DFT results

crystal & symmetry & system & functional & remark & result & experimental value \\
\hline
Ga2Te5 & I4/m & +3% uniaxial strain along [100], other dimensions held & GW (G0W0@HSE06) & - & theoretical minimum direct energy gap 2.037 eV & Ga2Te5 (I4/m): smallest direct gap 1.36 eV (film, optical absorption corrected for scattering) \\
MgAg2SnSe4 & I-42m & -0.75% biaxial strain in the (110) plane & HSE & - & lattice constant a 5.942 Å; lattice parameter c 12.40 Å; density ρ 5.119 g cm⁻³; mean nearest-neighbour distance 2.577 Å; minimum first-shell coordination distance d_min of Se 2.544 Å; longest Se bond length in the first coordination shell 2.653 Å & - \\
Pd5AuBi & P4/mmm & - & GGA-PBEsol & - & bulk modulus K 154 GPa & - \\
ScCo2NbO6 & R3 & - & PBE+U & - & net spin moment 0.00 μB per atom & - \\
In4SiS4 & Cc & +2% uniaxial strain along [010] & HSE & - & theoretical minimum direct energy gap 1.076 eV & - \\
AuSi4P2 & C2/m & - & HSE & - & formation energy per atom 0.13 eV per atom & - \\
In5Ga3Te4Se4 & P3m1 & - & HSE06+D3 & - & theoretical bandgap 0.71 eV & - \\
Pd5As & C2/m & - & r²SCAN & - & mean atomic volume 15.1 A^3/atom & Pd5As (C2): volume 14.81 Å³/atom (diffraction) \\
InAlB2P4 & P3m1 & -3% biaxial strain in the (0001) plane & r²SCAN & - & density of electronic states g(E) within roughly 0.2 eV on either side of the Fermi level 0.161 states/eV per atom; total energy per atom referenced to zero strain 21.24 meV atom⁻¹; avg. in-plane stress (+ = tension) -6.612 GPa & - \\
Ca3Au2Hg2Sb4 & P-3m1 & - & SG4 & - & formation energy per atom -0.57 eV per atom & - \\
FeCoSn & P3m1 & - & GGA-PBEsol & - & formation energy per atom 0.01 eV per atom & - \\
MgLaYAl & P42/mmc & - & vdW-DF2 & - & mean atomic volume 28.3 A^3/atom & - \\
MgZn5Te6 & P3m1 & - & MVS & - & theoretical minimum direct energy gap 2.801 eV & - \\
AgScSe2 & P42/m & - & r2SCAN0 & - & theoretical minimum direct energy gap 4.342 eV & - \\
SrPd2GaAl & I-4m2 & - & HSE & doubtful: it includes the strain energy of another functional's geometry & formation energy per atom -0.79 eV per atom & - \\
YSb2O4Cl & P4/mmm & - & GGA-PBEsol & - & theoretical minimum direct energy gap 1.374 eV & - \\